DFT results

Formula & Space group & Case & Theory & Remark & Result & experimental value \\
\hline
Ga2Al3P4As & Cm, no. 8 & V_{Ga}⁰ defect (site 1 of 2), 30-site supercell & r²SCAN & doubtful: the moment doesn't fit the electron count, so bands are partly filled on this k-mesh & computed width of the largest electronic gap close to E_F 1.335 eV; computed HOMO-LUMO energy gap ΔE_HL 0.000 eV & - \\
fluorite CaF2 & - & V_{Ca}⁰ defect, 24-site supercell & revPBE & - & computed width of the largest electronic gap close to E_F 7.391 eV; computed HOMO-LUMO energy gap ΔE_HL 0.000 eV & undoped CaF2 (Fm-3m): band gap = 12.0 eV \\
InAl3O6 (indium aluminum oxide) & R3, no. 146 & - & RPBE+D3 & - & computed width of the largest electronic gap close to E_F 3.621 eV; computed HOMO-LUMO energy gap ΔE_HL 3.621 eV & - \\
6H-SiC & P63mc & neutral C vacancy (site 3 of 3), 48-atom cell & GFN1-xTB (tight binding) & - & computed width of the largest electronic gap close to E_F 0.248 eV; computed HOMO-LUMO energy gap ΔE_HL 0.000 eV & undoped SiC (α (mainly 6H), P63mc): band gap = 2.86 eV (298 K) \\
GaAl3P2As2 & Pm & Si substituting for As (next to 4 Al), 25% Si & optB88-vdW & - & computed width of the largest electronic gap close to E_F 0.760 eV; computed HOMO-LUMO energy gap ΔE_HL 0.000 eV & - \\
HfSnS4 (hafnium tin sulfide) & P-3m1, no. 164 & Zr_{Hf} defect, 1-in-4 replacement & r2SCAN+D3(BJ) & - & computed width of the largest electronic gap close to E_F 1.326 eV; computed HOMO-LUMO energy gap ΔE_HL 1.326 eV & - \\
WMoS4 (tungsten molybdenum sulfide) & P-6m2, no. 187 & V_{S}⁰ defect (next to 3 W), +2.25% biaxial strain in the (0001) plane, 24-atom supercell & HSE06@PBE & - & computed width of the largest electronic gap close to E_F 0.776 eV; computed HOMO-LUMO energy gap ΔE_HL 0.776 eV & undoped WMoS4 (alloy, P63/mmc): band gap = 1.4 eV (photoluminescence at ambient conditions) \\
SnSi4C5 & R3m, no. 160 & - & HSE & doubtful: the step to a band edge, which was taken from another method's bands, may not hold here & computed width of the largest electronic gap close to E_F 1.865 eV; computed HOMO-LUMO energy gap ΔE_HL 1.865 eV & - \\
BiSbTe3 & - & Te_{Bi}⁰ defect in a sheet, 35-site supercell & HSE & - & computed width of the largest electronic gap close to E_F 0.780 eV; computed HOMO-LUMO energy gap ΔE_HL 0.000 eV; total spin moment m_s of the cell 1 μB; maximum spin magnetic moment on a single atom 0.080 μB & - \\
WTe2 (tungsten telluride) & - & Mo_{W} defect in a sheet, 1-in-12 replacement & HSEsol & - & computed width of the largest electronic gap close to E_F 1.513 eV; computed HOMO-LUMO energy gap ΔE_HL 1.513 eV & - \\
alpha-cristobalite SiO2 & - & - & r²SCAN & - & computed width of the largest electronic gap close to E_F 6.364 eV; computed HOMO-LUMO energy gap ΔE_HL 6.364 eV & SiO2 (phase not stated): band gap = 9.0 eV (300 K) \\
HfO2 & P42/nmc & neutral Hf interstitial, 24-atom cell & LDA & - & computed width of the largest electronic gap close to E_F 2.052 eV; computed HOMO-LUMO energy gap ΔE_HL 0.979 eV & undoped HfO2 (P21/c): band gap = 5.9 eV \\
BaSr2Ti3O9 (barium strontium titanium oxide) & P4/mmm, no. 123 & O_{i}⁰ defect, 30-site supercell & PBEsol+U & doubtful: the cell's symmetry or starting geometry may have kept it from a lower structure & computed width of the largest electronic gap close to E_F 0.554 eV; computed HOMO-LUMO energy gap ΔE_HL 0.554 eV & - \\
Mg3SSeTe & P3m1, no. 156 & Al_{Mg} defect (next to 1 S and 3 Se), 1-in-12 replacement & SCAN & doubtful & computed width of the largest electronic gap close to E_F 1.520 eV & - \\
LiBSiO4 & I-4, no. 82 & - & PBE0 & - & computed width of the largest electronic gap close to E_F 9.359 eV; computed HOMO-LUMO energy gap ΔE_HL 9.359 eV & - \\
MgSiO3 & C2/m, no. 12 & Cl_{O} defect (site 3 of 3), 1-in-18 replacement & GGA-PBE & - & computed width of the largest electronic gap close to E_F 2.960 eV; computed HOMO-LUMO energy gap ΔE_HL 0.000 eV & undoped MgSiO3 (enstatite, Pbca): band gap = 8.8 eV (300 K, normal-incidence specular reflectance) \\
GeSi3C4 & P3m1, no. 156 & B_{C} defect (site 1 of 4), 1-in-16 replacement & GFN1-xTB (tight binding) & - & computed width of the largest electronic gap close to E_F 2.074 eV; computed HOMO-LUMO energy gap ΔE_HL 0.000 eV & - \\
GaSc3N4 (gallium scandium nitride) & Pmmm, no. 47 & O_{N} defect (site 1 of 3), 25% O-doped & GGA-PBEsol & - & computed width of the largest electronic gap close to E_F 0.755 eV; computed HOMO-LUMO energy gap ΔE_HL 0.000 eV & - \\
Pb5SSe4 & Immm & - & SCAN & - & computed width of the largest electronic gap close to E_F 0.569 eV; computed HOMO-LUMO energy gap ΔE_HL 0.569 eV & - \\
Ge3SiO8 & P2 & - & HSE & - & computed width of the largest electronic gap close to E_F 4.620 eV; computed HOMO-LUMO energy gap ΔE_HL 4.620 eV & - \\
mawbyite (H2PbFe2As2O10) & - & Pt_{Fe} defect, 25% Pt-doped & HSE & not the ground state; doubtful & computed width of the largest electronic gap close to E_F 1.833 eV & - \\
zinc-blende InP & F-43m & neutral P interstitial, 32-atom cell & GGA-PBEsol & - & computed width of the largest electronic gap close to E_F 0.536 eV; computed HOMO-LUMO energy gap ΔE_HL 0.000 eV & undoped InP (cubic (-43m), F-43m): band gap = 1.35 eV \\
Mo2S3Se & P3m1 & - & HSE & - & computed width of the largest electronic gap close to E_F 1.237 eV; computed HOMO-LUMO energy gap ΔE_HL 1.237 eV & Mo2S3Se (alloy, P63/mmc): optical gap = 1.79 eV (1 layer, photoluminescence) \\
CuAlCr4S8 (copper aluminum chromium sulfide) & I-4m2, no. 119 & Cu_{S}⁰ defect (next to 1 Al and 3 Cr), 28-site supercell & r²SCAN & doubtful: the moment doesn't fit the electron count, so bands are partly filled on this k-mesh & computed width of the largest electronic gap close to E_F 0.483 eV; computed HOMO-LUMO energy gap ΔE_HL 0.000 eV & - \\
Na2PS3 & C2/m, no. 12 & - & PBE0 & - & computed width of the largest electronic gap close to E_F 4.607 eV; computed HOMO-LUMO energy gap ΔE_HL 4.607 eV & - \\
YSi2TaO8 & I-4m2, no. 119 & V_{Si}⁰ defect (site 1 of 2), 36-site supercell & GGA-PBE & - & computed width of the largest electronic gap close to E_F 1.998 eV; computed HOMO-LUMO energy gap ΔE_HL 1.998 eV & - \\
WMoSe2Te2 & P3m1, no. 156 & I_{Se} defect (next to 3 W), 1-in-8 replacement & GGA-PBEsol & - & computed width of the largest electronic gap close to E_F 0.449 eV; computed HOMO-LUMO energy gap ΔE_HL 0.000 eV & - \\
Cs2LiCl3 (cesium lithium chloride) & P21/m, no. 11 & Te_{Cl} defect (7-fold site), 1-in-12 replacement & HSE06@PBE & - & computed width of the largest electronic gap close to E_F 2.886 eV; computed HOMO-LUMO energy gap ΔE_HL 1.282 eV; total spin moment m_s of the cell 1 μB; maximum spin magnetic moment on a single atom 0.350 μB & - \\
YScNb2O8 & P2 & neutral Nb interstitial, 24-atom cell & HSE & - & computed width of the largest electronic gap close to E_F 2.482 eV; computed HOMO-LUMO energy gap ΔE_HL 1.132 eV; total spin moment m_s of the cell 1 μB; maximum spin magnetic moment on a single atom 0.304 μB & - \\
In3GaAl2N6 (indium gallium aluminum nitride) & P3m1, no. 156 & - & PBE+D3(BJ) & - & computed width of the largest electronic gap close to E_F 0.296 eV; computed HOMO-LUMO energy gap ΔE_HL 0.296 eV & - \\
LuScB2S6 & R-3, no. 148 & Y_{Lu} defect, 1-in-4 replacement & HSE03 & - & computed width of the largest electronic gap close to E_F 2.458 eV; computed HOMO-LUMO energy gap ΔE_HL 2.458 eV & - \\
CdTe (cadmium telluride) & - & - & PBE0@PBE & - & computed width of the largest electronic gap close to E_F 2.107 eV; computed HOMO-LUMO energy gap ΔE_HL 2.107 eV & band gap = 1.56 eV (zincblende, 300 K) \\